Compound  Space group  Case  Method  Remark  Result  lab value
LaAuGa6  P4/mmm  -  HSE12s  -  density of states within about 0.2 eV of the Fermi level 0.188 states/eV per atom  -
Al3BP3Sb  #25  same cell size and shape as Al3BP3As  r²SCAN+D3(BJ)  -  theoretical band gap 0.00 eV  -
WZr2C2  #160  -  DFT (PBEsol)  -  density of states within about 0.2 eV of the Fermi level 0.434 states/eV per atom; shear modulus (Hill average) 111.1 GPa; Young's modulus (Hill average) 285.2 GPa; elastic constant C11 373.7 GPa; elastic constant C12 115.3 GPa; elastic constant C13 149.5 GPa  -
SiSTe  R-3m  -  rVV10  -  volume 23.3 Å³/atom  -
ordered AuBr0.5I0.5  #113  at 0.5 GPa  HSE06+D3(BJ)  doubtful: the k-points may have missed a band edge, or a crossing of bands  theoretical band gap 2.54 eV  -
SnSr3O4  #38  -  r²SCAN+rVV10  -  mean electron mass 1.24 m_e  -
Ca2CN2O  R-3m  -  MS1  -  mean electron mass 0.82 m_e  -
wurtzite indium monophosphide  -  [11-20] axis strained by -2.4%, remaining dimensions unchanged  HSE06 hybrid DFT  -  lowest optical phonon at the zone centre (negative if imaginary) 53.65 cm⁻¹  -
delta-AuSn  P63/mmc  -  SevenNet-l3i5 (machine-learned potential)  -  volume 23.9 Å³/atom  volume 22.35 Å³/atom (diffraction)
NiPtBaAs2  #119  -  r2SCAN meta-GGA  -  density of states within about 0.2 eV of the Fermi level 0.736 states/eV per atom  -
GaZn2Lu3  #123  -  DFT (PBEsol)  -  lowest optical phonon at the zone centre (negative if imaginary) 69.44 cm⁻¹; resistivity from phonons at 300 K (in the basal plane) 33.03 μΩ cm; resistivity from phonons at 300 K (along c) 37.08 μΩ cm; electron-phonon coupling constant λ 0.408; electrons' mean free path at 300 K 4.581 nm  -
Al5C3N  #186  uniaxial strain ε = +0.5% along [11-20]  r2SCAN meta-GGA  -  lattice constant a 3.289 Å; lattice constant c 21.67 Å; density 3.015 g/cm³; mean distance to the nearest neighbour 1.923 Å; shortest distance from C to its first shell of neighbours 1.887 Å; longest distance from C to its first shell of neighbours 2.186 Å  unstrained Al5C3N (P63mc): density 3.039 g/cm³ (X-ray density, X-ray diffraction); unstrained Al5C3N (hexagonal, P63mc): a = 3.287, c = 21.59 Å
ordered Ta2.5Nb0.5C2  #83  at 3 GPa  r2SCAN meta-GGA  -  lattice constant a 6.165 Å; lattice constant c 3.136 Å; density 14.57 g/cm³; mean distance to the nearest neighbour 2.313 Å; shortest distance from C to its first shell of neighbours 2.304 Å; longest distance from C to its first shell of neighbours 2.618 Å  -
Li2RbH3  #71  -  r²SCAN+D4  -  energy of formation -0.40 eV/atom  -
ordered Y2CS0.5Se0.5  #187  -  PET-OMAD-S (machine-learned potential)  -  volume 19.1 Å³/atom  -
Heusler SnFeCo2  #225  -  r2SCAN meta-GGA  without LO-TO splitting  top optical phonon 233 cm-1  -
Ta2Y3La2O12  #12  -  DFT-LDA  doubtful: a missing or small moment may come from starting with too little spin, or none  density of states within about 0.4 eV of the Fermi level 0.098 states/eV per atom  -
Rb2CsAt3  #164  -  AM05  -  theoretical smallest direct gap 3.105 eV  -
GaAl4Sb3As2  R3m  -  DFT (PBEsol)  -  lowest optical phonon at the zone centre (negative if imaginary) 36.95 cm⁻¹  -
CuIrMg4  #97  at 10 GPa  vdW-DF-cx  without LO-TO splitting  top optical phonon 364 cm-1  -
HfFeIrIn  F-43m  -2.4% biaxial strain in the (110) plane  DFT (PBEsol)  -  volume 15.2 Å³/atom  -
6H-carborundum  #186  biaxially strained by +2.4% in the (0001) plane, cell otherwise fixed  GW (G0W0 from HSE06)  -  theoretical smallest direct gap 4.391 eV  unstrained SiC (3C, F-43m): smallest direct gap 6.0 eV (298 K)
Ni3Ba  #166  [0001] axis strained by +2%, remaining dimensions unchanged  r²SCAN+rVV10  -  density of states within about 0.2 eV of the Fermi level 0.822 states/eV per atom; mean Fermi velocity 3.149 10⁵ m/s; energy relative to the unstrained cell 3.114 meV/atom; uniaxial stress, positive in tension 2.579 GPa  -
PbZr2HfO8  #121  at 10 GPa  r2SCAN meta-GGA  -  lattice constant a 5.071 Å; lattice constant c 10.38 Å; density 8.664 g/cm³; mean distance to the nearest neighbour 2.068 Å; shortest distance from O to its first shell of neighbours 2.062 Å; longest distance from O to its first shell of neighbours 2.100 Å  -
ordered Sr0.5Ca0.5Al2O4  #216  -  rigid-ion Morse (force field)  -  volume 11.3 Å³/atom  -
InSnRbBr2Cl4  #5  -  DFT (PBEsol)  doubtful: the cell and its end members may not have kept one structure  energy of mixing from RbSnInCl6 and RbSnInBr6 in the P312 structure -0.723 meV/atom  -
Sc4Se3O4  #38  -  MACE-MPA-0 (machine-learned potential)  -  volume 15.5 Å³/atom  -
ZnSrAsI  #166  same cell size and shape as CaZnAsI  rVV10  -  theoretical smallest direct gap 0.342 eV  -
1T-titanium(IV) selenide  -  -  rVV10  -  volume 22.4 Å³/atom  volume 21.60 Å³/atom (diffraction)
AgAlC4N4  P-43m  -  DD-RSH-CAM  -  theoretical smallest direct gap 8.994 eV  -
Ca2STe  P4/mmm  -  PBEsol+SOC  -  theoretical band gap 1.50 eV  -
ordered Rb0.5K0.5Sr0.75Ca0.25As  #42  -  r²SCAN+D3(BJ)  -  hole mass (harmonic mean over directions) 0.915 m_e  -